Computed values

LDA predicts that cubic KTaO3 (+1% equibiaxial strain in (110), other strain components zero) has a calculated VBM–CBM gap of 2.0 eV. When unstrained KTaO3 (Pm-3m) is measured, the band gap is 3.55 eV (295 K, spectroscopic ellipsometry).
AK13 predicts that C6H4F8N2O6 [P-1] ((100) biaxial strain, ε = +0.8%) has a calculated VBM–CBM gap of 4.7 eV.
BEEF-vdW gives TaPt2Ni [I4/mmm] (+3% uniaxial deformation along [001], cell otherwise fixed) a calculated VBM–CBM gap of 0.0 eV.
rVV10 predicts that CSe2 [Pa-3] has a calculated VBM–CBM gap of 2.1 eV.
DD-RSH-CAM predicts that C5H12S4 [I-4] has a calculated VBM–CBM gap of 7.4 eV.
r2SCAN gives Co2Ga2Ge [P-3m1] ((0001) biaxial strain, ε = +1%) a calculated VBM–CBM gap of 0.0 eV.
DSH gives ZnGa2SnO6 [R3] (+1% uniaxial strain along [11-20]) a calculated VBM–CBM gap of 4.7 eV.
PBEsol predicts that HfMo2Sn [P2_1/m] has a calculated VBM–CBM gap of 0.0 eV.
r2SCAN predicts that Y2Mn3FeSi4 [P-4m2] (+4.5% shear deformation between [001] and [110]) has a calculated VBM–CBM gap of 0.0 eV.
N12-SX predicts that Ba5SSe4 [Immm] has a calculated VBM–CBM gap of 3.0 eV.
TASK predicts that Cd3Be5S4Se4 [P3m1] (at 16 GPa) has a calculated VBM–CBM gap of 1.4 eV.
HSE06 gives KBi2NbO6 [C2/m] a calculated VBM–CBM gap of 4.1 eV.